DFT results

| formula | symmetry | case | measured | theory | remark | result |
|---|---|---|---|---|---|---|
| MoN (molybdenum mononitride) | P63/mmc | - | - | PBE | - | density of states N(E) averaged over approximately E_F ± 0.4 eV 0.427 states/eV per atom |
| Ni6GaSi | P4/mmm | - | - | PBEsol | doubtful | density of states N(E) averaged over approximately E_F ± 0.4 eV 0.730 states/eV per atom; spin polarisation near the Fermi level -16.77 % |
| CsW3O9 | P6/mmm | neutral W vacancy, 26-atom cell | - | PBE | - | density of states N(E) averaged over approximately E_F ± 0.4 eV 0.635 states/eV per atom |
| PtMo3Se8 | Pmm2 | - | - | rVV10 | - | density of states N(E) averaged over approximately E_F ± 0.4 eV 0.364 states/eV per atom |
| β-cobalt | - | - | Co (cubic close-packed (fcc), nanocrystalline, Fm-3m): ordered moment = 1.8 μB (film, 21.6 nm, for Co, 300 K, SQUID magnetometry) | PBE | - | density of states N(E) averaged over approximately E_F ± 0.4 eV 1.115 states/eV per atom; spin polarisation near the Fermi level -70.01 %; maximum local spin moment 1.678 μ_B |
| CoNiAl2 | P21 | - | - | PBEsol | - | density of states N(E) averaged over approximately E_F ± 0.4 eV 0.698 states/eV per atom |
| C15 ZrV2 | - | - | - | AM05 | - | density of states N(E) averaged over approximately E_F ± 0.4 eV 1.952 states/eV per atom |
| Mo3VS8 | Pmm2 | substitutional rhenium on the molybdenum site (site 1 of 3), 1 in 6 | - | PBE+D3(BJ) | - | density of states N(E) averaged over approximately E_F ± 0.4 eV 0.282 states/eV per atom |